AlB2-type TiB2, Br substituting for B (Br_B), sublattice concentration 1/16
functional: HSE06 hybrid DFT
density of states within about 0.4 eV of the Fermi energy: 0.299 states/eV per atom

zirconium ruthenium oxide (Zr3RuO) (Cmcm), (110) surface plane, film 12.6 angstroms in thickness
functional: HSE12
density of states within about 0.2 eV of the Fermi energy: 0.486 states/eV per atom

LaCoNi (P-6m2), neutral Ni-on-Co antisite, 24-atom cell
functional: GGA-PBEsol
mean radial shift ⟨Δr⟩ of the defect's first neighbours (negative if inward): 0.019 Å
largest host-atom relaxation distance: 0.019 Å

magnesium titanium carbide (MgTi2C) (R3m)
functional: r2SCAN meta-GGA
lattice constant a: 3.094 Å
c lattice constant: 22.39 Å

silver aluminum selenide (AgAlSe2) (R-3m)
functional: HSE06 hybrid DFT
theoretical lowest direct bandgap: 2.270 eV
observed: AgAlSe2 (I-42d): band gap 2.5 eV

Ta-V-Al compound TaVAl6 (P4/mmm)
functional: r2SCAN meta-GGA
lattice constant a: 3.792 Å
c lattice constant: 8.369 Å

tantalum vanadium nitride (Ta3V2N5) (P-6m2)
functional: rev-vdW-DF2
density of states within about 0.4 eV of the Fermi energy: 0.131 states/eV per atom

potassium bismuth telluride (KBiTe2) (R-3m), (11-20) surface plane, film 9.0 angstroms in thickness
functional: HSE06 hybrid DFT
electron affinity: 2.93 eV